* DyTi₂Co₂ (No. 139), -1.5% uniaxial strain parallel to [100]: PBEsol (remark: doubtful) c-axis lattice parameter 9.808 Å, minimum first-shell coordination distance d_min of Co 2.259 Å, first-shell Co bond distance (max.) 2.424 Å, avg. transverse strain εT 0.510 %
* SO₂ (No. 26): r2SCAN+D3(BJ) (remark: doubtful: two programs disagree under rVV10) c-axis lattice parameter 14.78 Å
* InAl2P2As (P3m1), +1.5% biaxial strain in the (10-10) plane: r2SCAN c-axis lattice parameter 10.04 Å, ρ 3.618 g/cm³, mean distance to the closest neighbouring atom 2.445 Å, minimum first-shell coordination distance d_min of As 2.462 Å, first-shell As bond distance (max.) 2.567 Å, relative change in the (101̄0) interplanar spacing -0.981 %
* Mo₃Se₂Te₄ (No. 156): r2SCAN+rVV10 (remark: doubtful: two programs disagree under rVV10) c-axis lattice parameter 21.42 Å
* Cu₂GaBS₄ (No. 82), +1.5% uniaxial strain parallel to [100]: HSE06 c-axis lattice parameter 9.755 Å, ρ 4.207 g/cm³, mean distance to the closest neighbouring atom 2.080 Å, minimum first-shell coordination distance d_min of Ga 2.288 Å, first-shell Ga bond distance (max.) 2.290 Å, avg. transverse strain εT -0.498 %
* tetragonal ZrO₂, +1% uniaxial strain parallel to [100]: r2SCAN c-axis lattice parameter 5.221 Å, ρ 6.012 g/cm³, mean distance to the closest neighbouring atom 2.077 Å, minimum first-shell coordination distance d_min of Zr 2.072 Å, first-shell Zr bond distance (max.) 2.087 Å, avg. transverse strain εT -0.330 %; vs lab value: unstrained ZrO2 (tetragonal, P42/nmc): a = 3.598, c = 5.152 Å, density = 6.1 g/cm³ (high-temperature form)
* VPt (No. 123), +1.5% (100) biaxial strain: r2SCAN c-axis lattice parameter 3.944 Å, ρ 14.24 g/cm³, mean distance to the closest neighbouring atom 2.669 Å, minimum first-shell coordination distance d_min of Pt 2.669 Å, first-shell Pt bond distance (max.) 2.743 Å, relative change in the (100) interplanar spacing -0.567 %; vs lab value: unstrained VPt (P4/mmm): a = 2.694, c = 3.88 Å (diffraction)
* CsInW₂O₈ (No. 164), -3% (101̄0) biaxial strain: r2SCAN c-axis lattice parameter 7.878 Å, ρ 5.256 g/cm³, mean distance to the closest neighbouring atom 1.908 Å, minimum first-shell coordination distance d_min of In 2.117 Å, first-shell In bond distance (max.) 2.133 Å, relative change in the (101̄0) interplanar spacing 1.949 %
* BaZnBO3F (P-6), +2% biaxial strain in the (11-20) plane: r2SCAN c-axis lattice parameter 4.380 Å, ρ 4.781 g/cm³, mean distance to the closest neighbouring atom 1.779 Å, minimum first-shell coordination distance d_min of B 1.378 Å, first-shell B bond distance (max.) 1.379 Å, relative change in the (112̄0) interplanar spacing -1.701 %; vs lab value: unstrained BaZnBO3F (P-6): a = 5.066, c = 4.28 Å (diffraction)
* Mn₃Ge (No. 139), -0.5% (100) biaxial strain: PBEsol (remark: not the ground state) c-axis lattice parameter 6.813 Å, ρ 8.598 g/cm³, mean distance to the closest neighbouring atom 2.495 Å, minimum first-shell coordination distance d_min of Mn 2.495 Å, first-shell Mn bond distance (max.) 2.595 Å, relative change in the (100) interplanar spacing 0.600 %; vs lab value: unstrained Mn3Ge (tetragonal, I4/mmm): a = 3.81, c = 7.26 Å
* BaCaAsBr (R-3m): r2SCAN (remark: doubtful: two programs disagree under PBEsol) c-axis lattice parameter 38.92 Å
* Cr₃N₂ (No. 166), -0.8% uniaxial strain parallel to [11̄00]: r2SCAN c-axis lattice parameter 21.52 Å, ρ 7.037 g/cm³, mean distance to the closest neighbouring atom 1.963 Å, minimum first-shell coordination distance d_min of N 1.950 Å, first-shell N bond distance (max.) 2.022 Å, avg. transverse strain εT 0.178 %
* ordered Cd₀.₈Mg₀.₂S₀.₈Se₀.₂ (No. 160), +2.4% (112̄0) biaxial strain: r2SCAN c-axis lattice parameter 52.25 Å, ρ 4.327 g/cm³, mean distance to the closest neighbouring atom 2.549 Å, minimum first-shell coordination distance d_min of Cd 2.563 Å, first-shell Cd bond distance (max.) 2.681 Å, relative change in the (112̄0) interplanar spacing -2.239 %
* YCu₂Al (No. 166): r2SCAN (remark: doubtful: two programs disagree under PBEsol) c-axis lattice parameter 13.32 Å
* PbFe₂S₄ (No. 87): HSE06 (remark: doubtful: two programs disagree under PBEsol) c-axis lattice parameter 5.738 Å
* MgCdZn2S4 (R3m), -3.6% uniaxial strain along [11-20]: r2SCAN c-axis lattice parameter 39.15 Å, ρ 3.833 g/cm³, mean distance to the closest neighbouring atom 2.364 Å, minimum first-shell coordination distance d_min of Cd 2.482 Å, first-shell Cd bond distance (max.) 2.530 Å, avg. transverse strain εT 1.101 %